HSE06 gives zircon scandium vanadate (under an applied pressure of 4 GPa) a mean atomic volume of 11 A^3/atom. Experimentally, ScVO4 (I41/amd) at ambient pressure has a volume of 11.79 Å³/atom (296 K, diffraction).
GGA-PBEsol predicts that Zn6NbTi (space group P4/mmm, No. 123) has a D(E) averaged from about 0.2 eV below to about 0.2 eV above EF of 0.556 states/eV per atom, a Voigt–Reuss–Hill shear modulus of 65.31 GPa, an E_VRH of 167.2 GPa, a C11 of 178.7 GPa, a C12 of 102.5 GPa and a C13 of 100.2 GPa.
GGA-PBEsol gives stannite Cu2ZnGeSe4 (space group I-42m) a theoretical VBM–CBM gap of 0.0 eV. As measured, Cu2ZnGeSe4 (I-4) has a band gap of 1.38 eV (powder, diffuse reflectance).
HSE06 predicts that BiSbTi4O11 (space group Cm, No. 8) has a theoretical VBM–CBM gap of 3.3 eV.
rev-vdW-DF2 predicts that Pb3ZnSe2Te2 (space group R-3m) has a mean atomic volume of 30 A^3/atom.
PET-OMAD-S (machine-learned potential) predicts that Al3InAs2Sb2 (space group R3m, No. 160) ((0001) biaxial strain, ε∥ = +3%, ε⊥ = 0) has a lowest Γ-point phonon frequency excluding acoustic modes (imaginary reported as negative) of 41.39 1/cm.
r2SCAN+D3(BJ) gives PtNO2F6 (space group Cmmm) (at 6 GPa) a maximum distance from F to its first-shell neighbors of 1.890 Å and a ΔV/V0 of -13.83 %.
PET-OMat-S (machine-learned potential) predicts that Cd8S6SeTe (space group R3m, No. 160) has a lowest Γ-point phonon frequency excluding acoustic modes (imaginary reported as negative) of 18.07 1/cm, a lattice thermal conductivity at 300 K, averaged over x, y and z of 4.180 W m⁻¹ K⁻¹, a lattice thermal conductivity perpendicular to the c axis at 300 K of 4.581 W m⁻¹ K⁻¹, a lattice contribution to the c-axis thermal conductivity at 300 K of 3.377 W m⁻¹ K⁻¹ and an average κL at 300 K (isotopically pure) of 4.277 W m⁻¹ K⁻¹.
HSE06 predicts that CdAg2GeS4 (space group I-4, No. 82) has a theoretical smallest direct gap of 1.944 eV. As measured, CdAg2GeS4 (Pna21) has a band gap of 2.32 eV (UV/vis/NIR diffuse reflectance).
r²SCAN gives AgIrCa2C (space group P4/mmm, No. 123) a formation energy per atom of -0.4 eV/atom.
optB88-vdW gives Li2RbCsSe2 (space group P4mm, No. 99) a harmonic mean of the directional hole effective masses of 0.938 m0.
PET-OMat-S+D3(BJ) (machine-learned potential) gives zinc telluride (sheared by +3% between the [110] and [001] axes) a strain energy of 2.252 meV/atom and a shearing stress of 0.868 GPa.